Crystal, Space group, Case, Theory, Remark, Theoretical least direct gap [eV], lab value
tetragonal BaCuSeF, "P4/nmm, no. 129", -, LAK, -, 1.90, band gap 3.0 eV (optical measurement)
α-K2Hg3Sn2S8, -, on the r2SCAN+rVV10 structure, G0W0@PBE, -, 2.95, -
Na2CdSnS4, C2, on the r2SCAN+rVV10 structure, QSGW, -, 4.26, -
NaH3Se2O6, P21/c, on the r2SCAN structure, HSE06, -, 5.96, "optical gap 4.9 eV (single crystal, 298 K, approximate value, optical absorption edge)"
Ag3VO4, C2/c, on the r2SCAN structure, HSE06 with spin-orbit coupling, -, 2.43, -
monoclinic LuCd4O(BO3)3, "Cm, no. 8", on the r2SCAN structure, r2SCANh, -, 3.63, -
rock-salt sodium fluoride, "Fm-3m, no. 225", -, HSE06, -, 8.42, band gap 11.5 eV
cubic LiH (lithium hydride), "Fm-3m, no. 225", -, HSE06+D3, -, 3.88, -
tetragonal La2O2Te (lanthanum oxytelluride), "I4/mmm, no. 139", on the r2SCAN structure, HISS, -, 3.36, -
VMoO5, P4/n, -, HSE06+D3, D3 may have made this false, 3.25, band gap 1.6 eV (photoacoustic spectroscopy)
monoclinic Mg7Si4O14(OH)2, "C2, no. 5", -, r2SCAN, -, 5.36, -
NaAsS2, P21/c, on the r2SCAN structure, HSE06 with spin-orbit coupling, -, 2.01, band gap 2.23 eV
tetragonal Na5Al3F14, "P4/mnc, no. 128", -, MS2, -, 7.27, -
cubic scandia, -, on the r2SCAN structure, G0W0@PBE, -, 6.34, band gap 6.0 eV (cubic)
orthorhombic BaHgSe2, "Pmc2_1, no. 26", on the r2SCAN+rVV10 structure, DD-RSH-CAM with spin-orbit coupling, -, 1.87, band gap 1.56 eV (optical diffuse reflectance spectroscopy)
cubic double perovskite barium zinc tungstate, -, on the r2SCAN structure, B3LYP, -, 4.92, -
LiCrGe2O6 pyroxene, -, -, r2SCAN+D3, -, 3.11, -
orthorhombic CsGeB3O7, "Pna2_1, no. 33", on the r2SCAN structure, an optimally tuned hybrid with spin-orbit coupling, -, 8.69, band gap 5.76 eV
HoN, Fm-3m, on the r2SCAN structure, r2SCAN0, 4f levels left out, 2.29, "HoN (Fm-3m): smallest direct gap 1.48 eV (film, optical spectroscopy)"
cubic silicon pyrophosphate, "Pa-3, no. 205", -, B3LYP, -, 8.08, -
B1 barium oxide, -, on the r2SCAN structure, CAM-B3LYP, -, 6.45, "smallest direct gap 3.98 eV (NaCl type, single crystal, 2 K, direct gap at X point)"
monoclinic Zn2MoO4(TeO3), "P2_1, no. 4", -, r2SCAN0, -, 5.97, -
Sr-åkermanite (strontium magnesium disilicate), "P-42_1m, no. 113", -, PBE, -, 4.80, -
monoclinic CdP4 (cadmium tetraphosphide), "P2_1/c, no. 14", on the r2SCAN structure, QSGW, -, 1.39, band gap 0.91 eV